{"formula": "In₄SbSe₃", "sg": "I4/mmm", "case": "-1% isotropic strain within the (001) plane", "xc": "DFT-PBEsol", "volume per atom [Å^3/atom]": 24.8}
{"formula": "Ni₃Ag₅", "sg": "Cmmm", "case": "AFM stacking of FM (100) layers", "xc": "DFT-r2SCAN", "remark": "doubtful", "magnetic moment [μB per atom]": 0.00}
{"formula": "InTiTe₂", "sg": "P4/mmm", "xc": "DFT-PBEsol", "magnetic moment [μB per atom]": 0.44}
{"formula": "In₂PbZrO₆", "sg": "R3", "case": "same cell size and shape as Sc₂PbZrO₆", "xc": "DFT-r2SCAN", "energy at which optical absorption first reaches 10 per micrometre [eV]": 3.552, "reflectivity at 589 nm [%]": 15.69, "index of refraction n for 589 nm light": 2.312, "k (589 nm)": 0.000, "index of refraction n for 193 nm light": 2.383, "k (193 nm)": 1.265}
{"formula": "Pd₂Si", "sg": "P6₃/mmc", "case": "P = 15 GPa", "xc": "DFT-r2SCAN", "relative volume variation [%]": -6.757}
{"formula": "YAuSn2S4", "sg": "P2/m", "xc": "DFT-r2SCAN", "volume per atom [Å^3/atom]": 23.0}
{"formula": "NiTi₂S₄", "sg": "C2/m", "xc": "DFT-PBEsol", "average DOS within approximately ±0.4 eV of the Fermi level [states/eV per atom]": 0.445, "isotropic shear modulus μ (Hill approximation) [GPa]": 64.67, "E_VRH [GPa]": 160.9, "Voigt-Reuss-Hill Poisson ratio ν_VRH": 0.244, "isotropic aggregate VP [km/s]": 6.598, "polycrystalline transverse sound velocity [km/s]": 3.838}
{"formula": "C₇H₇N₅O₂S", "sg": "P1̄", "xc": "rVV10", "remark": "without LO-TO splitting", "maximum zone-center phonon frequency (no LO-TO splitting) [1/cm]": 3457}
{"formula": "LaAlP2O6", "sg": "R-3m", "case": "at 10 GPa", "xc": "DFT-HSE06", "relative volume variation [%]": -6.279}
{"formula": "CoGe₂", "sg": "Cmce", "case": "under uniaxial strain of +2% in the [100] direction", "xc": "optB88-vdW", "average DOS within approximately ±0.4 eV of the Fermi level [states/eV per atom]": 0.466}
{"formula": "TiSn₃S₆Se₂", "sg": "C2", "case": "+1.6% biaxial strain parallel to (100), zero out-of-plane strain", "xc": "DFT-r2SCAN", "mean nearest-neighbour distance [Å]": 2.529, "minimum first-shell distance around S [Å]": 2.398, "maximum first-shell S–neighbour separation r_max [Å]": 2.649}
{"formula": "TaAsP", "sg": "P2/c", "case": "under uniaxial strain of +0.8% in the [010] direction", "xc": "DFT-r2SCAN", "maximum first-shell P–neighbour separation r_max [Å]": 2.992, "average transverse strain [%]": -0.139}
{"formula": "Mn₃Fe₃Co₂Ni₂", "sg": "P4mm", "case": "-2.25% isotropic strain within the (001) plane", "xc": "SevenNet-l3i5 (machine-learned potential)", "volume per atom [Å^3/atom]": 10.7}
{"formula": "Ba₂AgAuIn", "sg": "Imm2", "xc": "DFT (LDA)", "average DOS within approximately ±0.4 eV of the Fermi level [states/eV per atom]": 0.613}
{"formula": "Co₃Ti₂S₂", "sg": "R3̄m", "case": "same cell size and shape as Co₃Sn₂S₂", "xc": "DFT-HSE06", "remark": "doubtful", "max. atomic spin moment ms [μB]": 1.200}
{"formula": "Sn3P4", "sg": "P-43m", "case": "-0.8% biaxial strain in the (111) plane", "xc": "DFT-PBEsol", "theoretical Eg^dir [eV]": 0.715}
{"formula": "Mn6Te5S", "sg": "R3", "xc": "DFT-PBEsol", "max. atomic spin moment ms [μB]": 3.726}
{"formula": "Ti₂Nb₂Cr₆CoNi", "sg": "P2/m", "xc": "MACE-MPA-0 (machine-learned potential)", "K0 [GPa]": 190}
{"formula": "orthorhombic Mo₂C", "case": "+0.5% isotropic strain within the (100) plane", "xc": "DFT-HSE06", "average DOS within approximately ±0.4 eV of the Fermi level [states/eV per atom]": 0.422, "strain-induced change in total energy [meV/atom]": 0.945, "mean in-plane stress σ∥ (positive = tensile) [GPa]": 2.554}
{"formula": "Y2PdMn3Sn4", "sg": "P-4m2", "case": "on the lattice of Y2PdMn3Ga4", "xc": "AM05", "magnetic moment [μB per atom]": 0.87}
{"formula": "montroydite (HgO)", "sg": "Pnma", "xc": "rev-vdW-DF2", "remark": "doubtful", "unit cell dimension b [Å]": 5.519, "length of lattice vector c [Å]": 3.591, "mean nearest-neighbour distance [Å]": 2.073, "lab value": "a = 6.612, b = 5.52, c = 3.521 Å (on the paper's own axes)"}
{"formula": "AgAuS", "sg": "Ima2", "case": "P1 ordering, 50% unlike pairs", "xc": "r²SCAN+D3(BJ)", "harmonic average of the effective mass of holes over crystal directions [m₀]": 0.297}
{"formula": "Zr₃Cr₂Cu", "sg": "Cmmm", "xc": "DFT-PBEsol", "magnetic moment [μB per atom]": 0.41}
{"formula": "Cr₃FeCo₄", "sg": "I4/mmm", "case": "-1.5% isotropic strain within the (001) plane", "xc": "PBEsol+DMFT", "largest screened d-shell local moment in the paramagnetic phase [μB]": 0.669, "maximum short-time (τ = 0) d-shell moment [μB]": 2.013, "mass enhancement factor": 1.531}
{"formula": "YAuOTe", "sg": "Cmme", "xc": "DFT-PBEsol", "volume per atom [Å^3/atom]": 20.3}
{"formula": "Hf₃Ti₃CoSb₂", "sg": "P6̄2m", "xc": "DFT-PBEsol", "elastic modulus C33 [GPa]": 198.3, "elastic modulus C44 [GPa]": 79.03, "Voigt-Reuss-Hill Poisson ratio ν_VRH": 0.276, "isotropic aggregate VP [km/s]": 4.809, "polycrystalline transverse sound velocity [km/s]": 2.674, "Debye temperature (elastic) [K]": 335.0}
{"formula": "ZrPt₂Sn", "sg": "P4₂/mmc", "xc": "SevenNet-0 (machine-learned potential)", "remark": "doubtful: it relaxed to a cell whose proportions differ from the given one's by over 8%", "volume per atom [Å^3/atom]": 19.0}
{"formula": "Mn₂W₃Sn", "sg": "Cmmm", "xc": "PET-OMat-S (machine-learned potential)", "softest optical mode frequency at q = 0 (negative if unstable) [1/cm]": 100.2}
{"formula": "GaAl₂P₃", "sg": "P3m1", "case": "under uniaxial strain of +1.6% in the [0001] direction", "xc": "DFT-PBEsol", "remark": "without LO-TO splitting", "maximum zone-center phonon frequency (no LO-TO splitting) [1/cm]": 433}
{"formula": "SbAlCl6", "sg": "C2/m", "xc": "DD-r²SCANH", "theoretical Eg^dir [eV]": 6.219}
{"formula": "ordered Hg₀.₇₅Zn₀.₂₅S₀.₂₅Te₀.₂₅Se₀.₅", "sg": "Amm2", "xc": "DFT-PBEsol", "calculated density [g cm⁻³]": 7.375, "mean nearest-neighbour distance [Å]": 2.566, "cell parameter a [Å]": 4.238, "unit cell dimension b [Å]": 8.590, "length of lattice vector c [Å]": 12.18, "mean bond length between the Hg site and its 4 nearest neighbours [Å]": 2.676}
{"formula": "CoAl₂SO₈", "sg": "Cmmm", "xc": "HSE12s", "theoretical electronic band gap [eV]": 1.69}